Calculations on cubic HfFeIrGa (F-43m, cubic) with r2SCAN meta-GGA (remark: without LO-TO splitting) yield a highest phonon wavenumber at q = 0 (without LO–TO splitting) of 233 1/cm.
With r2SCAN meta-GGA, we obtain for trigonal SrCa<sub>2</sub>Mg<sub>6</sub>Sb<sub>6</sub> (P-31m, trigonal) a CBM effective mass of 0.31 m0.
Calculations on AlB2-type yttrium diboride (P6/mmm, hexagonal) with HSE06 hybrid DFT yield a ΔH<sub>f</sub> of -0.63 eV per atom.
Calculations on cubic VCr<sub>3</sub>Ru<sub>4</sub> (Im-3m, cubic) with DFT (PBEsol) yield a magnetic moment of 0.77 μB/atom.
With DFT (PBEsol), we obtain for tetragonal AgAuGa<sub>4</sub> (P4/mmm, tetragonal) a V/N of 18.9 Å³ per atom.
Calculations on La2Rh (Pnnm) with MACE-MPA-0 (machine-learned potential) yield a V/N of 33.3 Å³ per atom.
With r2SCAN meta-GGA, we obtain for CrB-type calcium monosilicide (-3% strain applied along the [100] axis) an average DOS within approximately ±0.2 eV of the Fermi level of 0.385 states/eV per atom, a mean magnitude of the group velocity on the Fermi surface of 4.176 10⁵ m/s, a Drude ħω_p (rms average over x, y and z) of 3.015 eV, a mean ρ<sub>0</sub> × λ over crystal directions of 27.54 10⁻¹⁶ Ω m², a strain energy of 6.233 meV/atom and a uniaxial stress σ (positive in tension) of -2.811 GPa.
With r2SCAN meta-GGA, we obtain for cubic LiZrRhSi (F-43m, cubic) a ΔH<sub>f</sub> of -0.86 eV per atom.
With r2SCAN meta-GGA, we obtain for Ga2BiSbO8 (Cmmm) a ΔH<sub>f</sub> of -1.57 eV per atom.
Calculations on monoclinic K<sub>2</sub>CdBr<sub>2</sub>Cl<sub>2</sub> (C2/m, monoclinic) ((001) biaxial strain, ε = -1.5%) with r2SCAN meta-GGA yield a lowest zone-center optical phonon frequency (negative if imaginary) of 54.62 1/cm.
With GW (G0W0 from HSE06), we obtain for monoclinic ordered Cd<sub>0.4</sub>Zn<sub>0.6</sub>O (Cm, monoclinic) a calculated band gap of 1.82 eV. When Cd0.4Zn0.6O (alloy, wurtzite, P63mc) is measured, the optical gap is 2.95 eV (direct, electrodeposited polycrystalline film, optical transmission).
Calculations on Ti3Mo3Ge2Si (P-62m) (+2% uniaxial strain along [0001]) with LAK yield a V/N of 16.0 Å³ per atom.
With vdW-DF3-opt1, we obtain for cubic RuGe (Pm-3m, cubic) a V/N of 13.5 Å³ per atom.
Calculations on hexagonal NbRu<sub>5</sub> (P-62m, hexagonal) with HSE06 hybrid DFT yield a single-crystal elastic constant C33 of 588.3 GPa, a single-crystal elastic constant C44 of 169.8 GPa, a Poisson's ratio (Voigt–Reuss–Hill average) of 0.277, an aggregate compressional wave velocity V<sub>P</sub> of 6.711 km s⁻¹, a speed of sound (shear waves, polycrystal) of 3.725 km s⁻¹ and a Debye temperature from elastic wave velocities of 513.5 K.
With DFT (PBEsol), we obtain for stannite BeCu<sub>2</sub>SnS<sub>4</sub> a V/N of 18.0 Å³ per atom.
With r2SCAN+D3(BJ), we obtain for rhombohedral SbN<sub>9</sub> (R-3, rhombohedral) (under 8 GPa pressure) a lowest zone-center optical phonon frequency (negative if imaginary) of 81.38 1/cm.
With TM, we obtain for tetragonal calcium selenogallate (CaGa<sub>2</sub>Se<sub>4</sub>) (P-42m, tetragonal) a ΔH<sub>f</sub> of -0.88 eV per atom.
Calculations on rhombohedral Sc<sub>3</sub>Y<sub>2</sub>Al<sub>2</sub>N<sub>7</sub> (R-3m, rhombohedral) with r2SCAN meta-GGA yield a lowest zone-center optical phonon frequency (negative if imaginary) of 75.51 1/cm.
With TM, we obtain for Cu3Ti-type Cu<sub>3</sub>Sn (-3.6% biaxial (010) strain at constant perpendicular cell length) an average DOS within approximately ±0.2 eV of the Fermi level of 0.247 states/eV per atom.
Calculations on trigonal Ta<sub>4</sub>Nb<sub>2</sub>C<sub>3</sub> (P31m, trigonal) with DFT (PBEsol) yield a bulk modulus of 261 GPa.
Calculations on tetragonal CaMgSbH (P4/nmm, tetragonal) with LDA+SOC yield a G<sub>Hill</sub> of 31.19 GPa, a Hill Young's modulus E<sub>H</sub> of 76.28 GPa, a single-crystal elastic constant C11 of 99.07 GPa, a single-crystal elastic constant C12 of 18.96 GPa, a single-crystal elastic constant C13 of 26.56 GPa and a single-crystal elastic constant C33 of 72.68 GPa.
With r2SCAN meta-GGA, we obtain for monoclinic Ir<sub>2</sub>BiSbP<sub>2</sub> (P2<sub>1</sub>, monoclinic) a ΔH<sub>f</sub> of -0.53 eV per atom.
Calculations on TaO (R-3m) (on the lattice of VO) with LDA+SOC (remark: without LO-TO splitting) yield a highest phonon wavenumber at q = 0 (without LO–TO splitting) of 745 1/cm.
Calculations on hexagonal ZrTa<sub>2</sub>AlC<sub>2</sub> (P6<sub>3</sub>mc, hexagonal) with HSE06 hybrid DFT (remark: doubtful: it includes the strain energy of another functional's geometry) yield a ΔH<sub>f</sub> of -0.77 eV per atom.
Calculations on tetragonal BeZn<sub>3</sub>O<sub>4</sub> (I-42m, tetragonal) (under 7.5 GPa pressure) with DD-PBE0 yield a calculated smallest valence-to-conduction band gap at the same k-point of 4.317 eV.
With HSE06 hybrid DFT, we obtain for α′-Ag<sub>3</sub>In (Pm-3m, cubic) (+1% uniaxial deformation along [111], cell otherwise fixed) an average DOS within approximately ±0.2 eV of the Fermi level of 0.246 states/eV per atom and a mean magnitude of the group velocity on the Fermi surface of 14.16 10⁵ m/s.
With DFT (PBEsol), we obtain for monoclinic Cu<sub>2</sub>AgNi<sub>3</sub>O<sub>6</sub> (C2/m, monoclinic) a ΔH<sub>f</sub> of -0.54 eV per atom.
Calculations on trigonal NiCuBi<sub>2</sub> (P-3m1, trigonal) with HSE06 hybrid DFT (remark: without LO-TO splitting) yield a highest phonon wavenumber at q = 0 (without LO–TO splitting) of 188 1/cm.
With SG4, we obtain for Ta2NbMn3Co3Ga3 (Imm2) an average DOS within approximately ±0.4 eV of the Fermi level of 0.523 states/eV per atom and an energy of mixing ΔE<sub>mix</sub> (reference states: TaMnCoGa and NbMnCoGa, both in space group F-43m) of -0.195 meV/atom.
Calculations on orthorhombic SnGeSi<sub>2</sub>O<sub>8</sub> (Cmmm, orthorhombic) with r2SCAN+rVV10 yield a V/N of 9.1 Å³ per atom.
Calculations on orthorhombic Pd<sub>2</sub>Ni<sub>4</sub>AgAuSn<sub>4</sub> (Immm, orthorhombic) with DFT (PBEsol) yield a ΔH<sub>f</sub> of -0.17 eV per atom.
With WC, we obtain for orthorhombic dicalcium cuprate (Ca<sub>2</sub>CuO<sub>3</sub>) (Immm, orthorhombic) a V/N of 12.3 Å³ per atom. In experiments on it, the volume is 12.56 Å³/atom (diffraction).